First-principles data

Stillinger-Weber (force field) run on ordered Hg0.25Zn0.75Se0.125S0.125Te0.75 (Cm) finished: minimum optical phonon frequency ω_min at the Γ point (imaginary modes negative) = 36.99 cm^-1
PBEsol+D3 run on KIBr2 (R-3m) finished: minimum optical phonon frequency ω_min at the Γ point (imaginary modes negative) = 66.05 cm^-1
PET-OMat-S (machine-learned potential) run on V2Ir5Mn (Amm2) finished: minimum optical phonon frequency ω_min at the Γ point (imaginary modes negative) = 87.28 cm^-1
DFT-PBEsol run on Pu2Pt2Pb (P4/mbm) finished: minimum optical phonon frequency ω_min at the Γ point (imaginary modes negative) = 51.98 cm^-1
PET-OMat-S (machine-learned potential) run on Ba2Ni3O5 (Cmmm) (remark: doubtful: it relaxed to a cell whose proportions differ from the given one's by over 8%) finished: minimum optical phonon frequency ω_min at the Γ point (imaginary modes negative) = 27.12 cm^-1
PET-OMat-S (machine-learned potential) run on ordered RuNiGe1.5Si0.5 (Pm) finished: minimum optical phonon frequency ω_min at the Γ point (imaginary modes negative) = 97.80 cm^-1
MACE-MPA-0 (machine-learned potential) run on FeHfF6 (R-3) finished: minimum optical phonon frequency ω_min at the Γ point (imaginary modes negative) = 22.42 cm^-1
r2SCAN+D3(BJ) run on CO2 (Pbcn), at 4.5 GPa finished: minimum optical phonon frequency ω_min at the Γ point (imaginary modes negative) = -43.30 cm^-1
PET-OMat-S (machine-learned potential) run on CdZrN2 (I4_1/amd) finished: minimum optical phonon frequency ω_min at the Γ point (imaginary modes negative) = -84.83 cm^-1
rVV10 run on C9H11NS3 (P1) finished: minimum optical phonon frequency ω_min at the Γ point (imaginary modes negative) = 56.58 cm^-1
DFT-r2SCAN run on Bi2O2ClBr, sheet, -2% biaxial strain in its plane finished: minimum optical phonon frequency ω_min at the Γ point (imaginary modes negative) = 70.93 cm^-1
r2SCAN+D3(BJ) run on C15H10O2 (P-1), at 0.5 GPa finished: minimum optical phonon frequency ω_min at the Γ point (imaginary modes negative) = 38.33 cm^-1
DFT-PBEsol run on Cs2InF5 (P4/mmm) finished: minimum optical phonon frequency ω_min at the Γ point (imaginary modes negative) = 36.95 cm^-1
r2SCAN+D3(BJ) run on TaPt3S3Se5 (P3m1) finished: minimum optical phonon frequency ω_min at the Γ point (imaginary modes negative) = 17.85 cm^-1
DFT-PBEsol run on Nb3Ru4Ti (I4/mmm) finished: minimum optical phonon frequency ω_min at the Γ point (imaginary modes negative) = 105.6 cm^-1
DFT-PBEsol run on Mg2AgGaTe3Se (Cm) finished: minimum optical phonon frequency ω_min at the Γ point (imaginary modes negative) = 36.17 cm^-1
vdW-DF2 run on Cs2InCl5 (P4/mmm) finished: minimum optical phonon frequency ω_min at the Γ point (imaginary modes negative) = 39.28 cm^-1
EAM (force field) run on FePd6Au (P4/mmm) finished: minimum optical phonon frequency ω_min at the Γ point (imaginary modes negative) = 86.84 cm^-1
DFT-PBEsol run on Ca2MgSbBi (Cmc2_1) finished: minimum optical phonon frequency ω_min at the Γ point (imaginary modes negative) = 44.80 cm^-1
HISS run on Cu6MgGe (P4/mmm) (remark: doubtful: it relaxed to a cell whose proportions differ from the given one's by over 8%) finished: minimum optical phonon frequency ω_min at the Γ point (imaginary modes negative) = 96.22 cm^-1
DFT-r2SCAN run on ordered In0.5Ga0.5As (P3m1) finished: minimum optical phonon frequency ω_min at the Γ point (imaginary modes negative) = 46.03 cm^-1
rVV10 run on C17H10N5O8Te4 (P-1) finished: minimum optical phonon frequency ω_min at the Γ point (imaginary modes negative) = 20.98 cm^-1
PET-OMat-S (machine-learned potential) run on CsKCa2P2 (P4mm) finished: minimum optical phonon frequency ω_min at the Γ point (imaginary modes negative) = 46.88 cm^-1
MACE-MPA-0 (machine-learned potential) run on Zn2AlBiO6 (R3) finished: minimum optical phonon frequency ω_min at the Γ point (imaginary modes negative) = 103.9 cm^-1
SevenNet-l3i5 (machine-learned potential) run on Mg2ZnAl (P6_3/mmc) finished: minimum optical phonon frequency ω_min at the Γ point (imaginary modes negative) = 21.21 cm^-1
rVV10 run on C3S8 (P-1), at 3 GPa finished: minimum optical phonon frequency ω_min at the Γ point (imaginary modes negative) = 51.57 cm^-1
DFT-PBEsol run on KSrCO3F (P-6m2), -3% biaxial strain in the (0001) plane finished: minimum optical phonon frequency ω_min at the Γ point (imaginary modes negative) = 58.50 cm^-1, average high-frequency dielectric constant = 2.417, n_avg (long-wavelength limit, mean over directions) = 1.555, signed birefringence (nε − nω) = -0.126; vs experiment: unstrained KSrCO3F (P-6m2): size of the birefringence = 0.1049 (at 1064 nm, refractive indices measured at five wavelengths)
MACE-MPA-0 (machine-learned potential) run on Mg2ZrGeO6 (R3) finished: minimum optical phonon frequency ω_min at the Γ point (imaginary modes negative) = 192.9 cm^-1
SevenNet-l3i5 (machine-learned potential) run on MgZr2Pt9 (P4/mmm) finished: minimum optical phonon frequency ω_min at the Γ point (imaginary modes negative) = 54.56 cm^-1
PET-OMat-S (machine-learned potential) run on InAl7As7Bi (Cm) finished: minimum optical phonon frequency ω_min at the Γ point (imaginary modes negative) = 44.07 cm^-1
PET-OMat-S (machine-learned potential) run on ordered ZnS0.2Se0.6Te0.2 (R3m) finished: minimum optical phonon frequency ω_min at the Γ point (imaginary modes negative) = -84.31 cm^-1
PET-OMat-S (machine-learned potential) run on Sr2MgSn3 (Cm) finished: minimum optical phonon frequency ω_min at the Γ point (imaginary modes negative) = 61.92 cm^-1